DFT results

When beta′-MoO3 (P2_1/c) is calculated with HSE06, the calculated band gap is 2.4 eV. When MoO3 (Pnma) is measured, the band gap is 2.9 eV (direct).
We ran HSE06 on ZrCr2S4 (C2/m) (no spin) and found that its calculated band gap is 0.0 eV.
We ran RS-DDH on grumiplucite (Bi2HgS4) and found that its calculated band gap is 1.8 eV. In the lab, it shows a band gap of 1.41 eV (powder, diffuse reflectance).
We ran HSE06 on Sc4CSeS2 (P-1) (-2.4% biaxial strain in the (001) plane) and found that its calculated band gap is 0.0 eV.
When C4H4O2 (P2_1) (at 2 GPa) is calculated with r2SCAN+D3(BJ), the calculated band gap is 3.7 eV.
When MoWSSe3 (Pm) (-1.6% uniaxial strain along [010]) is calculated with rev-vdW-DF2, the calculated band gap is 0.9 eV.
When CoIrScB2 (I-4m2) is calculated with r2SCAN+SOC, the calculated band gap is 0.0 eV.
When C6HF5O (Cc) (-2% uniaxial strain along [100]) is calculated with r2SCAN+D3(BJ)-ATM, the calculated band gap is 3.3 eV.
When Pd8TeSe (C2) (+2% biaxial strain in the (001) plane) is calculated with r2SCAN, the calculated band gap is 0.0 eV.
When ZrPtS4 (P2/m) is calculated with GW (G₀W₀@PBE), the calculated band gap is 1.4 eV.
When Ga5P2AsSb2 (I-4m2) is calculated with WC, the calculated band gap is 0.2 eV.
When InGa2B3N6 (P-62m) is calculated with M06, the calculated band gap is 2.8 eV.
We ran HSE06 on Pb2ZnPtO6 (R3) and found that its calculated band gap is 0.9 eV.
When ZnMnBa2O2SeS (P3m1) (spins alternating (0001) planes) is calculated with evGW0@r2SCAN, the calculated band gap is 2.1 eV.
We ran r2SCAN on Ag5Cr (Cmmm) and found that its calculated band gap is 0.0 eV.
We ran MN15-L on Nb3WSi2C6 (P3m1) (+3% shear strain between [11-20] and [0001]) and found that its calculated band gap is 0.0 eV.